Simulation summary

HSE06@PBE gives the (11-20) surface of CaGaGeH [P3m1] (4.2 Å film) a calculated smallest direct gap of 1.702 eV. GGA-PBE gives LuYAl2O6 [Imm2] a lattice constant a of 5.238 Å, a lattice constant b of 7.505 Å and a lattice constant c of 5.250 Å. revPBE gives a slab model of the (110) surface of potassium chloride (KCl) (thickness ~11 Å, Ag replacing the outermost K atoms) a calculated band gap of 2.54 eV. GGA-PBEsol predicts that a neutral B interstitial in Ti3MoAl8 [Imm2] (24-atom cell) has a density of states within about 0.4 eV of the Fermi level of 0.500 states/eV per atom. GGA-PBE gives an indium-on-germanium substitution in Co4GeSi3 [No. 146] (1 in every 4 substituted) (remark: doubtful) a net spin moment of the cell of 0.106 μB and a largest spin moment on one atom of 0.008 μB. GGA-PBE gives Ti8C3N [No. 21] (remark: doubtful: it includes the strain energy of another functional's geometry) a formation energy of -0.81 eV/atom. PET-MAD-S 1.6 (machine-learned potential) predicts that an aluminum-on-germanium substitution (next to 3 Ge and 1 Si) in Ge2Si [No. 12] (in-plane biaxial strain of +0.5%, (001) orientation (pseudocubic {311}), 1-in-24 substitution) has a substitution energy of 0.12 eV. HSE06@PBE predicts that indium aluminum nitride (In2AlN3) [No. 156] has a calculated widest gap near the Fermi level of 1.336 eV and a calculated gap between filled and empty levels of 1.336 eV. GGA-PBE gives a neutral silicon monovacancy in MnP-type PdSi [No. 62] (32-atom supercell, Pd-rich conditions) a formation energy of -0.32 eV. GGA-PBE predicts that Ti4Si3Ge [No. 47] (remark: doubtful: it includes the strain energy of another functional's geometry) has a formation energy of -0.50 eV/atom. DFT-LDA gives the (110) surface plane of rock-salt LiCl [No. 225] (9.0 Å thick film) an ionization energy of 6.71 eV. SevenNet-0 (machine-learned potential) predicts that Ni2InSb [Pmn21] (remark: without LO-TO splitting) has a highest zone-center phonon frequency of 207 cm-1. r²SCAN predicts that a neutral Pd vacancy in BiPd [P63/mmc] (32-atom cell, Pd-rich) (remark: doubtful) has a formation energy of 0.73 eV. GGA-PBE gives an yttrium-on-potassium substitution in potassium copper hydride (KCuH3) [No. 140] (1 in every 8 substituted) (remark: doubtful: it includes the strain energy of another functional's geometry) a substitution energy of -2.18 eV. LDA (VWN) predicts that the Ru-Fe-Ni compound RuFe2Ni [No. 123] has a density of states within about 0.2 eV of the Fermi level of 1.830 states/eV per atom, a spin polarisation near the Fermi level of -24.76 % and a largest spin moment on one atom of 2.536 μB. PBE+D3(BJ) gives Cs2CdCl3F [I4mm] a highest zone-centre vibration of the computed cell of 345.9 cm⁻¹. r²SCAN predicts that a nickel-on-chromium substitution in tungsten molybdenum chromium nitride (W2MoCrN4) [No. 164] (1 in every 4 substituted) (remark: doubtful) has a change in volume per atom of 1.865 %. r²SCAN gives the (001) surface plane of B20 AlPt [No. 198] (4.9 Å thick film) (remark: doubtful) a density of states within about 0.2 eV of the Fermi level of 0.362 states/eV per atom. GGA-PBEsol predicts that the (100) surface plane of lanthanum antimonide (La2Sb) [No. 139] (9.3 Å thick film) has a calculated band gap of 0.00 eV. Experiment gives bulk La2Sb (I4/mmm) a band gap of 0 eV (a metal, no gap). HSEsol gives epsilon-InSe a calculated band gap of 0.96 eV. Measurements on InSe (P-6m2) find a band gap of 1.31 eV (4 K, near-band-edge photoluminescence peak). GGA-PBE gives a zirconium-on-niobium substitution in niobium arsenide (NbAs) [No. 109] (5.56% Zr substitution) a lattice constant a of 3.478 Å, a lattice constant c of 11.81 Å, a mean distance from the doped site to its 6 nearest neighbours of 2.683 Å and a change in volume per atom of 0.833 %. PW91 predicts that a neutral nitrogen monovacancy (site 3 of 4) in yttrium scandium nitride (YSc2N3) [No. 10] (pure-element reservoirs, 24-atom supercell) (remark: doubtful: it includes the strain energy of another functional's geometry) has a formation energy of 3.84 eV. PW91 gives C49 TiSi2 [No. 63] a density of states within about 0.2 eV of the Fermi level of 0.257 states/eV per atom. GGA-PBE gives ZnHgSeTe [No. 156] a bulk modulus of 42 GPa.